DFT results

crystal & space group & system & lab value & method & remark & calculated band gap [eV] \\
\hline
BaGe$_{3}$Te$_{4}$ & Pm, no. 6 & - & - & SCAN0 & - & 1.7 \\
LuNiGa5 & P4/mmm & +3% biaxial strain in the (001) plane & - & HSE06 & - & 0.0 \\
NiCu$_{8}$In$_{5}$ & Amm2, no. 38 & - & - & r²SCAN+rVV10 & - & 0.0 \\
2H-TaS$_{2}$ & - & - & - & r²SCAN+D3(BJ) & - & 0.0 \\
ZrMn$_{6}$GaSi$_{5}$ & P$\bar{6}$m2, no. 187 & - & - & optB88-vdW & - & 0.0 \\
L10 FeNi & - & uniaxial strain ε = +2.4% along [001] & - & GGA-PBEsol & - & 0.0 \\
Ta$_{3}$Ru$_{2}$ & R$\bar{3}$m, no. 166 & - & - & HSE06 & - & 0.0 \\
TiSnPtS$_{6}$ & P3m1, no. 156 & - & - & r²SCAN+rVV10 & - & 0.5 \\
Cd5BeS3Te3 & Cm & - & - & r²SCANh & - & 1.7 \\
chalcopyrite AgGaSe$_{2}$ & - & pressurized to 4 GPa & AgGaSe2 (I-42d) at ambient pressure: band gap 1.8 eV (powder, optical band gap) & HSE06 & - & 1.6 \\
FeMnPt3Ni & P4mm & at 2 GPa & - & PBEsol+DMFT & not the ground state & 0.0 \\
MgZn2InGaO6 & Pm & +0.5% biaxial strain in the (001) plane & - & PBE0@PBE & - & 3.4 \\
Ba$_{3}$SrPb$_{2}$O$_{8}$ & Amm2, no. 38 & in the Ba$_{3}$SrSn$_{2}$O$_{8}$ lattice & - & HSE06 & - & 2.6 \\
D03 Mn$_{3}$Si & - & (001)-plane biaxial strain: +1%, cell clamped out of plane & unstrained Mn3Si (Fm-3m): band gap 0 eV (a metal, no gap) & MS-PBEl & - & 0.0 \\
Y$_{3}$TiN & Pm$\bar{3}$m, no. 221 & - & - & PBEsol+SOC & doubtful & 0.0 \\
MnRh$_{3}$O$_{8}$ & R$\bar{3}$m, no. 166 & - & - & LDA (VWN) & - & 0.0 \\
Mg4Zn4S7Se & P3m1 & -3% biaxial strain in the (10-10) plane & - & DD-RSH-CAM & - & 3.8 \\
Lu$_{3}$O & P6$_{3}$/mcm, no. 193 & (10$\bar{1}$0)-plane biaxial strain: -0.8% & - & HSE06 & - & 0.0 \\
W$_{6}$IrRh & Pm$\bar{3}$, no. 200 & - & - & HISS+SOC & - & 0.0 \\
C16H12N8Se2 & P-1 & - & - & SCAN0 & - & 3.7 \\
hexagonal Ni$_{3}$Sn & - & uniaxial strain ε = +2% along [0001] & unstrained Ni3Sn (P63/mmc): band gap 0 eV (metallic, no gap) & HSE06 & - & 0.0 \\
La2Cr2CSi2 & I4/mmm & - & - & vdW-DF3-opt2 & - & 0.0 \\
AuPd2AgSn2 & P3m1 & - & - & HSE06 & - & 0.0 \\
Se2S & P21 & -3.6% biaxial strain in the (001) plane & - & HSE06+D3 & - & 2.4 \\